DFT results

| Formula | Symmetry | expt. | Theory | Total magnetic moment per atom [Bohr magnetons per atom] |
|---|---|---|---|---|
| Ti6AuAl5 | P2/m | - | DFT-r2SCAN | 0.0 |
| K3NaFe2O8 (potassium sodium iron oxide) | P-3m1, no. 164 | - | r2SCAN+U | 0.0 |
| Mn2Ga2Si | P-3m1 | - | DFT-r2SCAN | 0.9 |
| BaMnIrAs2 (barium manganese iridium arsenide) | I-4m2, no. 119 | - | DFT-r2SCAN | 0.0 |
| Y2Fe3Al intermetallic | P6_3/mmc, no. 194 | - | DFT-r2SCAN | 0.0 |
| CoRh6Ga intermetallic | C2/m, no. 12 | - | DFT-r2SCAN | 0.0 |
| Cs3RbAg2F9 (cesium rubidium silver fluoride) | P-3m1, no. 164 | - | DFT-r2SCAN | 0.0 |
| LaSc2Mg3 intermetallic | P4/mmm, no. 123 | - | DFT-r2SCAN | 0.0 |
| Hf5TaFe6 | Cmmm | - | DFT-r2SCAN | 0.0 |
| AgTiF6 | C2/m | - | r2SCAN+rVV10 | 0.0 |
| Ti2MnAl3 intermetallic | P6_3/mmc, no. 194 | - | DFT-r2SCAN | 0.0 |
| Ba3Ce2UN6 | C2/m | - | DFT-r2SCAN | 0.1 |
| C30H24CoN4O8 | P-1 | - | r2SCAN+rVV10 | 0.0 |
| Ca2 Fe3 O24 P6 Sb1 | R3, no. 146 | - | r2SCAN+U | 0.1 |
| Cu1 Fe1 O8 P2 | R3, no. 146 | - | r2SCAN+U | 0.1 |
| La2Mn2C3 (lanthanum manganese carbide) | C2/m, no. 12 | - | DFT-r2SCAN | 0.0 |
| V6Ga2N | I4/mmm | - | DFT-r2SCAN | 0.0 |
| CuC12N4H8Br2 | P-1 | - | r2SCAN+rVV10 | 0.0 |
| SrGdF5 (strontium gadolinium fluoride) | C2/c, no. 15 | - | DFT-r2SCAN | 0.0 |
| Ba2 Cu2 La1 Nb1 O8 | I4/mcm, no. 140 | - | r2SCAN+U | 0.0 |
| F5 Na4 O2 | C2/m, no. 12 | - | DFT-r2SCAN | 0.1 |
| RbNaTcO4 (rubidium sodium technetium oxide) | I-4, no. 82 | - | DFT-r2SCAN | 0.1 |
| Rb2Y2UTe6 (rubidium yttrium uranium telluride) | C2/m, no. 12 | - | r2SCAN+rVV10 | 0.0 |
| Hf3Mn2Ga intermetallic | P4/mmm, no. 123 | - | DFT-r2SCAN | 0.0 |
| Cs2NaCrBr6 | P-3m1 | - | r2SCAN+U+rVV10 | 0.0 |
| B2 Cu1 O4 | I-42d, no. 122 | - | DFT-r2SCAN | 0.1 |
| Fe2Ga2S5 (iron gallium sulfide) | P-3m1, no. 164 | - | r2SCAN+rVV10 | 0.0 |
| Co2 O12 S3 | P-1, no. 2 | - | r2SCAN+U | 0.0 |
| Ca2La2Mg3 intermetallic | Cmmm, no. 65 | - | DFT-r2SCAN | 0.0 |
| cubic double perovskite Ba2MgReO6 | - | saturation moment per atom 0.0307 μB (2 K, magnetometry at 7 T along the easy [110] axis) | DFT-r2SCAN | 0.1 |
| F1 Mo1 O1 | P3m1, no. 156 | - | r2SCAN+U+rVV10 | 0.0 |
| MnPSe3 | C2/m | - | r2SCAN+rVV10 | 0.0 |